sX-LDA gives Ag2CuAsSe4 (space group No. 5) a computed band gap of 0.3 eV.
GW (G0W0@HSE06) gives K2Ga2IBr5 (space group No. 1) a computed band gap of 2.3 eV.
GGA-PBEsol gives Ni5In2 (space group No. 66) (+3% (001) biaxial strain, out-of-plane dimension fixed) a computed band gap of 0.0 eV.
r2SCAN meta-GGA gives Al7As4Sb3 (space group R3) (+1.6% uniaxial strain along [0001]) a computed band gap of 1.6 eV. As measured, Al7As4Sb3 (alloy, F-43m) has a band gap of 1.64 eV (film, photocurrent spectrum).
HISS gives Ni12AlP3 (space group No. 123) (ε_biax = -0.8% in the (100) plane) a computed band gap of 0.0 eV.
HLE16 predicts that HgAl4As4S (space group No. 160) (using the HgGa4As4S cell parameters) has a computed band gap of 1.7 eV.
HSE06 hybrid DFT gives Cd4SnSe5 (space group No. 82) (using the Cd4ZnSe5 cell parameters) a computed band gap of 1.8 eV.
HSE06+D3(BJ) gives O (space group I4/mmm) a computed band gap of 0.0 eV.
TPSS gives V4FeIr5 (space group P4/mmm) a computed band gap of 0.0 eV.
DFT-LDA gives Li2MnCl4 (space group No. 121) (ε_biax = +0.8% in the (001) plane) a computed band gap of 2.3 eV.
r²SCAN+rVV10 predicts that Zr4TiN5 (space group No. 166) has a computed band gap of 0.0 eV.
HSE06 hybrid DFT predicts that PbRuO3 (space group No. 62) has a computed band gap of 0.0 eV.
HSE06 hybrid DFT gives CuHg2AlSe4 (space group No. 121) a computed band gap of 0.8 eV.
HSE06 hybrid DFT predicts that HfTiSi2C4 (space group No. 156) has a computed band gap of 1.7 eV.
GGA-PBEsol gives LuTaS4 (space group No. 13) a computed band gap of 0.8 eV.
HSE06 hybrid DFT predicts that Ag2CO3 (space group No. 11) (+1.5% axial strain in the [100] direction) has a computed band gap of 1.9 eV. In the lab, Ag2CO3 (P21/m) shows an optical gap of 2.36 eV (from a Tauc plot for an indirect gap, at an unstated temperature, by diffuse reflectance, on a powder).